{"formula": "IrRh5Ni3", "sg": "P31m", "xc": "r²SCAN", "heat of formation [eV/atom]": 0.04}
{"formula": "CaPbF4", "sg": "P4/mmm", "xc": "WC", "remark": "doubtful", "CBM effective mass [m₀]": 0.87}
{"formula": "Fe3MnB2", "sg": "Fmm2", "xc": "HISS", "density of states N(E) averaged over approximately EF ± 0.4 eV [states/eV per atom]": 0.273, "spin polarization near the Fermi level [%]": -19.80, "largest local magnetic moment (spin contribution) [μB]": 3.658}
{"formula": "ordered Ta0.75Nb0.25Cr2", "sg": "P-4m2", "xc": "PBEsol", "volume per atom [Å³ per atom]": 13.5}
{"formula": "SrCaZn4Bi4", "sg": "C2/m", "xc": "r²SCAN", "heat of formation [eV/atom]": -0.38}
{"formula": "Cd2Zn2S3Te", "sg": "R3m", "case": "-3% biaxial strain in the (0001) plane, other dimensions held", "xc": "HISS+SOC", "calculated Eg (direct) [eV]": 0.420, "energy difference ΔE with respect to the unstrained lattice [meV/atom]": 20.02, "avg. in-plane stress (+ = tension) [GPa]": -4.692}
{"formula": "Cd3Zn5O8", "sg": "P3m1", "xc": "PET-MAD-S 1.6 (machine-learned potential)", "volume per atom [Å³ per atom]": 13.3}
{"formula": "AuRb5O2Te", "sg": "P4/mmm", "case": "on the lattice of K5AuO2Te", "xc": "r²SCAN", "mean nearest-neighbour distance [Å]": 2.559, "avg. NN distance at the Rb site (2 neighbors) [Å]": 2.687}
{"formula": "Pt3CaB", "sg": "P-6m2", "xc": "r2SCAN+SOC", "volume per atom [Å³ per atom]": 15.4}
{"formula": "spinel ZnGa2O4", "sg": "Fd-3m", "xc": "HSE12s", "calculated VBM–CBM gap [eV]": 4.85}
{"formula": "AlAsO4", "sg": "I-4", "xc": "r²SCAN", "volume per atom [Å³ per atom]": 16.4, "expt.": "AlAsO4 (P3121): volume = 13.66 Å³/atom (diffraction)"}
{"formula": "Ni5Zr", "sg": "Cmmm", "xc": "r²SCAN", "longest center-to-vertex distance in the Zr coordination polyhedron [Å]": 2.632}
{"formula": "BeCdZn2S4", "sg": "I-42m", "xc": "PBEsol", "Debye temperature ΘD from the average sound velocity [K]": 359.4}
{"formula": "scheelite-type barium molybdate(VI)", "sg": "I41/a", "xc": "PBEsol", "volume per atom [Å³ per atom]": 16.4, "expt.": "volume = 16.67 Å³/atom (298 K, diffraction)"}
{"formula": "Ti2Si3C5", "sg": "P3m1", "xc": "OFR2", "heat of formation [eV/atom]": -0.21}
{"formula": "HgZn3Te4", "sg": "Amm2", "xc": "HSE06", "calculated Eg (direct) [eV]": 1.364}